Simulation summary

Within PBE, Cs7Tl5In2 [Cm] is found to have a net magnetic moment μ of 0.0 μB per atom. Within r2SCAN+U, Li2MnWO6 [R3, no. 146] is found to have a density of 6.13 g/cc and a formation energy with respect to competing phases of 46 meV/atom. Within PBE, Na3AlF6 [P21/c] is found to have a cell volume per atom of 12 Å³ per atom. In experiments on it, the volume is 11.72 Å³/atom (diffraction). Within r2SCAN+rVV10, Ag3SbS4 [I-42m, no. 121] is found to have a calculated band gap Eg of 0.5 eV. Within r2SCAN+U, Ca2CrO4 [Cmce, no. 64] is found to have a formation energy of -2.8 eV per atom. Within r2SCAN, Gd4Ag9In3 [I4/mmm, no. 139] is found to have a rigidity modulus of 25.6 GPa and an elastic modulus (E) of 69 GPa. Ca2WPN5 [Ima2, no. 46] was studied in r2SCAN, where its formation energy equals -1.0 eV per atom. CaMnO2 [Fd-3m, no. 227] was studied in r2SCAN+rVV10, where its formation energy equals -2.6 eV per atom. Within r2SCAN, Ta2Nb3As2P3 [P63/mmc, no. 194] is found to have a net magnetic moment μ of 0.0 μB per atom. Zr5MnTl3 [P63/mcm, no. 193] was studied in r2SCAN, where its cell volume per atom equals 22 Å³ per atom. SrGaGe2 [P-3m1, no. 164] was studied in r2SCAN, where its formation energy equals -0.5 eV per atom. Ta4IrB4 [C2/m, no. 12] was studied in PBE, where its cell volume per atom equals 12 Å³ per atom.